DFT results

Within r²SCAN, Mn3PtO (P-4m2) (+0.8% uniaxial strain along [110]) is found to have an a-axis length of 4.002 Å, a c-axis length of 4.215 Å, a volumetric mass density of 9.248 g/cm^3, an average nearest-neighbor distance of 2.187 Å, a shortest center-to-vertex distance in the Mn coordination polyhedron of 2.004 Å and a longest Mn bond length in the first coordination shell of 2.113 Å.
W5GeSi9 (Fmm2) was studied in PBE, where its a-axis length equals 4.587 Å, its cell length b equals 22.93 Å, its c-axis length equals 7.904 Å, its volumetric mass density equals 9.945 g/cm^3, its average nearest-neighbor distance equals 2.611 Å and its shortest center-to-vertex distance in the Si coordination polyhedron equals 2.598 Å.
Within PBE+D3(BJ), Ti3MoS7Se (P3m1) (+3.6% uniaxial strain along [11-20]) is found to have an a-axis length of 3.275 Å, a c-axis length of 23.51 Å, a volumetric mass density of 4.035 g/cm^3, an average nearest-neighbor distance of 2.420 Å, a shortest center-to-vertex distance in the S coordination polyhedron of 2.387 Å and a longest S bond length in the first coordination shell of 2.450 Å.
Within r²SCAN, 8H-zinc sulfide (+2.4% biaxial strain in the (0001) plane) is found to have an a-axis length of 3.901 Å, a c-axis length of 24.55 Å, a volumetric mass density of 4.002 g/cm^3, an average nearest-neighbor distance of 2.340 Å, a shortest center-to-vertex distance in the Zn coordination polyhedron of 2.337 Å and a longest Zn bond length in the first coordination shell of 2.368 Å. In the lab, unstrained ZnS (8H, P63mc) shows a = 3.82, c = 24.96 Å. In the lab, unstrained ZnS (phase not stated) shows a density of 4.1 g/cm³ (Ag-activated, small amount).
Within PBE+D3(BJ), Ta2NiS5 (Cmcm) is found to have an a-axis length of 3.365 Å, a cell length b of 11.99 Å, a c-axis length of 15.01 Å, a volumetric mass density of 6.370 g/cm^3, an average nearest-neighbor distance of 2.338 Å and a shortest center-to-vertex distance in the S coordination polyhedron of 2.209 Å. In the lab, Ta2NiS5 (Cmcm) shows a = 3.415, b = 12.146, c = 15.097 Å (orthorhombic, earlier experimental structure determination, on the paper's own axes).
Within PBEsol, YSn3 (Fm-3m) (at 1 GPa) is found to have an a-axis length of 7.485 Å, a volumetric mass density of 7.049 g/cm^3, an average nearest-neighbor distance of 3.241 Å, a shortest center-to-vertex distance in the Sn coordination polyhedron of 3.241 Å, a longest Sn bond length in the first coordination shell of 3.241 Å and a relative volume variation of -1.606 %.
Sc4InN5 (C2/m) was studied in PBEsol, where its a-axis length equals 10.54 Å, its cell length b equals 3.193 Å, its c-axis length equals 7.790 Å, its volumetric mass density equals 5.299 g/cm^3, its average nearest-neighbor distance equals 2.208 Å and its β (conventional cell) equals 119.3 °.
Sc2InAlGaN5 (Cm) was studied in PBE, where its a-axis length equals 10.28 Å, its cell length b equals 3.113 Å, its c-axis length equals 7.729 Å, its volumetric mass density equals 5.612 g/cm^3, its average nearest-neighbor distance equals 2.106 Å and its β (conventional cell) equals 117.3 °.
CoPd2NiGe4 (Pm) (+1.5% uniaxial strain along [001]) was studied in LDA, where its a-axis length equals 5.497 Å, its cell length b equals 3.365 Å, its c-axis length equals 6.088 Å, its volumetric mass density equals 9.157 g/cm^3, its average nearest-neighbor distance equals 2.375 Å and its shortest center-to-vertex distance in the Ni coordination polyhedron equals 2.399 Å.
NbMoRuCo (Pmmm) (-2.4% biaxial strain in the (001) plane) was studied in PBE, where its a-axis length equals 3.628 Å, its cell length b equals 3.827 Å, its c-axis length equals 4.092 Å, its volumetric mass density equals 10.20 g/cm^3, its average nearest-neighbor distance equals 2.637 Å and its shortest center-to-vertex distance in the Co coordination polyhedron equals 2.637 Å.
Within PBEsol, SnGeO4 (P21/c) (+1.6% biaxial strain in the (001) plane) is found to have an a-axis length of 4.986 Å, a cell length b of 4.989 Å, a c-axis length of 4.871 Å, a volumetric mass density of 7.008 g/cm^3, an average nearest-neighbor distance of 1.932 Å and a shortest center-to-vertex distance in the Ge coordination polyhedron of 1.879 Å.
NbCo2 (P6422) (at 4.5 GPa) was studied in PBE, where its a-axis length equals 4.530 Å, its c-axis length equals 6.420 Å, its volumetric mass density equals 9.203 g/cm^3 and its average nearest-neighbor distance equals 2.506 Å.